Calculated properties

At the PBEsol level, Na4TeO5 (space group P-1) (+1.2% biaxial strain in the (001) plane) shows a theoretical lowest direct band-gap energy E_dir of 2.182 eV. At the mBJ level, monoclinic AlIn₃As₄ (space group Cm) ((001) plane strained biaxially by -1.5%, remaining dimensions unchanged) shows a theoretical lowest direct band-gap energy E_dir of 1.192 eV. At the HSE06@PBE level, Li2CdZnF6 (space group R3) shows a theoretical lowest direct band-gap energy E_dir of 6.292 eV. At the HSE06 level, cubic TiO₂ (space group Pa-3) (in the SnO₂ lattice) shows a theoretical lowest direct band-gap energy E_dir of 2.777 eV. Experimentally, unstrained TiO2 (anatase, I41/amd) has a smallest direct gap of 3.98 eV (experiment quoted from earlier work). According to r2SCAN, Hg2ZnTe3 (space group C2) has a theoretical lowest direct band-gap energy E_dir of 1.221 eV. At the HSE06 level, monoclinic Ti₃GeO₈ (space group P2/m) shows a theoretical lowest direct band-gap energy E_dir of 3.142 eV. At the HSE06@PBE level, trigonal Ga₈Te₂Se₃S₃ (space group P3m1) shows a theoretical lowest direct band-gap energy E_dir of 0.728 eV. At the LDA level, trigonal Mg₂SSe (space group P3m1) shows a theoretical lowest direct band-gap energy E_dir of 2.406 eV. At the PBE level, rhombohedral SnNi₂Sc₂Te (space group R3m) shows a theoretical lowest direct band-gap energy E_dir of 0.786 eV. At the B3LYP level, monoclinic PdSeS (space group P2₁/c) ((010) in-plane biaxial strain of -2.4%) shows a theoretical lowest direct band-gap energy E_dir of 2.062 eV. In the lab, unstrained PdSeS (alloy, Pbca) shows a band gap of 0.65 eV. According to PBEsol, monoclinic GeSi₃O₈ (space group C2) ((001) in-plane biaxial strain of +2%) has a theoretical lowest direct band-gap energy E_dir of 4.724 eV. At the LDA level, tetragonal Pb₂SeTe (space group P4mm) (+0.5% axial strain in the [001] direction) (remark: doubtful: the k-points may have missed a band edge, or a crossing of bands) shows a theoretical lowest direct band-gap energy E_dir of 0.471 eV. In the lab, unstrained PbSe0.5Te0.5 (alloy, Fm-3m) shows a band gap of 0.3 eV (300 K, optical gap). According to PBE, K3RbNa4Se4 (space group P-43m) (on the lattice of K3RbNa4Te4) has a theoretical lowest direct band-gap energy E_dir of 1.649 eV. According to HSE06, tetragonal Al₃Ga₂P₅ (space group I-4m2) (under an applied pressure of 4.5 GPa) has a theoretical lowest direct band-gap energy E_dir of 2.260 eV. At the GW (G0W0@PBE) level, tetragonal SnZrSr₂O₆ (space group P4/mmm) (under an applied pressure of 6 GPa) shows a theoretical lowest direct band-gap energy E_dir of 4.684 eV. At the PBE level, orthorhombic RbCsSiBrI₅ (space group Imm2) ((001) in-plane biaxial strain of +2.4%) shows a theoretical lowest direct band-gap energy E_dir of 0.437 eV. At the HSE06@PBE level, cubic BaSnO3 (space group Pm-3m) (started as R3m) shows a theoretical lowest direct band-gap energy E_dir of 2.946 eV. In experiments on it, the smallest direct gap is 3.5 eV (single crystal, onset of direct absorption, approximate, ellipsometry). According to B3LYP, hexagonal WSi2 (space group P6222) (+1.5% biaxial strain in the (10-10) plane) has a theoretical lowest direct band-gap energy E_dir of 1.481 eV. According to PBE0@PBE, CuPt-ordered Ga₂PAs has a theoretical lowest direct band-gap energy E_dir of 2.475 eV. As measured, GaP0.5As0.5 (alloy, F-43m) has a smallest direct gap of 2.04 eV (polycrystal, 1e+17 carriers per cm³, 300 K, electroreflectance). At the PBEsol level, Zn2HfSnO6 (space group P21/c) (-1.5% biaxial strain in the (010) plane) shows a theoretical lowest direct band-gap energy E_dir of 2.617 eV. According to AM05, half-Heusler SnPtTh has a theoretical lowest direct band-gap energy E_dir of 0.829 eV. According to HSE06, SiC (space group Iba2) has a theoretical lowest direct band-gap energy E_dir of 2.797 eV. Experiment gives SiC (cubic, F-43m) a smallest direct gap of 6.0 eV (300 K). At the HSE06 level, trigonal BAlN₂ (space group P3m1) shows a theoretical lowest direct band-gap energy E_dir of 6.505 eV. At the GW (G0W0@PBE) level, trigonal TlCsCl₂ (space group P-3m1) (in the CsTlBr₂ lattice) shows a theoretical lowest direct band-gap energy E_dir of 5.823 eV.